{"compound": "WS2 on Mo0.25W0.75Te2", "method": "r2SCAN+rVV10", "adhesion energy [meV Å⁻²]": 17.6, "d_int [angstrom]": 3.66, "interface dipole [eV]": 0.0590}
{"compound": "Fm-3m SnF3(110) on Pn-3m Cu2O(110), fit 2", "method": "r2SCAN+rVV10", "shortest interfacial contact distance [angstrom]": 1.86}
{"compound": "Fm-3m PbTe(111) on F-43m InP(111)A, fit 3", "method": "r2SCAN+rVV10", "W_sep [J m-2]": 0.912, "shortest interfacial contact distance [angstrom]": 2.71, "interface dipole [eV]": -0.247}
{"compound": "film of Sm2O2S(01-11) [P-3m1] on Si(100) [Fd-3m], coincidence cell 3", "method": "r2SCAN+rVV10 with HSE06 band edges", "remark": "4f levels left out", "valence band offset of Sm2O2S with respect to Si [eV]": -2.37, "conduction band offset of Sm2O2S with respect to Si [eV]": 0.446}
{"compound": "InGaAs (In content 12.5%)/Al0.25Ga0.75As0.75P0.25 heterojunction (substrate: GaAs(001))", "method": "HSE06 + spin-orbit coupling", "conduction band offset of Al0.25Ga0.75As0.75P0.25 with respect to In0.125Ga0.875As [eV]": 0.438, "valence band offset of In0.125Ga0.875As with respect to Al0.25Ga0.75As0.75P0.25 [eV]": 0.280, "calculated band gap E_g of In0.125Ga0.875As [eV]": 1.09, "calculated band gap E_g of Al0.25Ga0.75As0.75P0.25 [eV]": 1.81}
{"compound": "Ni8SiP2", "space_group": "Immm", "system": "partner: Mg(0001), face: (0 0 1)", "method": "r2SCAN+rVV10", "W_ad on Mg(0001) (r²SCAN+rVV10) [J m-2]": 2.40}
{"compound": "film of GaAs(111)B [F-43m] on YCuS2(001) [Pnma], coincidence cell 2", "method": "r2SCAN+rVV10 with HSE06 band edges", "valence band offset of GaAs with respect to YCuS2 [eV]": 1.67, "conduction band offset of GaAs with respect to YCuS2 [eV]": 0.328}
{"compound": "LaPd3(111) [Pm-3m] grown on Ti2AlN(0001) [P6_3/mmc]", "method": "r2SCAN+rVV10", "W_sep [J m-2]": 3.86, "shortest interfacial contact distance [angstrom]": 2.74, "work function difference (LaPd3 minus Ti2AlN) [eV]": -1.20}
{"compound": "2D heterostructure PtTeS/PbI2", "method": "r2SCAN+rVV10 with HSE06 band edges", "conduction band offset of PtTeS with respect to PbI2 [eV]": -0.947}
{"compound": "ScAlCO", "space_group": "P6_3mc", "method": "HSEsol", "cell volume per atom [Å^3/atom]": 11.3, "lab value": "ScAlCO (R-3m): volume = 11.55 Å³/atom (293 K, diffraction)"}
{"compound": "SnTe(100) [Fm-3m] grown on YInO3(10-10) [P6_3cm]", "method": "r2SCAN+rVV10", "W_sep [J m-2]": 1.09, "shortest interfacial contact distance [angstrom]": 2.14, "interface dipole [eV]": 0.998}
{"compound": "YRh2(100) [Fd-3m] grown on TbTe(100) [Fm-3m]", "method": "r2SCAN+rVV10", "W_sep [J m-2]": 2.12, "shortest interfacial contact distance [angstrom]": 2.58, "work function difference (YRh2 minus TbTe) [eV]": 0.984}
{"compound": "ZrSi2O6", "space_group": "C2/c", "method": "r2SCAN", "net magnetization [μ_B/atom]": 0.00}
{"compound": "YPt2(110) [Fd-3m] grown on GeTe(110) [Fm-3m]", "method": "r2SCAN+rVV10", "shortest interfacial contact distance [angstrom]": 2.44, "interface dipole [eV]": -1.74}
{"compound": "film of ScVO4(101) [I4_1/amd] on SrTiO3(110) [Pm-3m]", "method": "r2SCAN+rVV10 with HSE06 band edges", "valence band offset of ScVO4 with respect to SrTiO3 [eV]": -0.134, "conduction band offset of ScVO4 with respect to SrTiO3 [eV]": 0.670}
{"compound": "InAs(110) [F-43m] grown on ZnSnSb2(110) [I-42d]", "method": "r2SCAN+rVV10", "W_sep [J m-2]": 1.31, "shortest interfacial contact distance [angstrom]": 2.43, "interface dipole [eV]": 0.0125}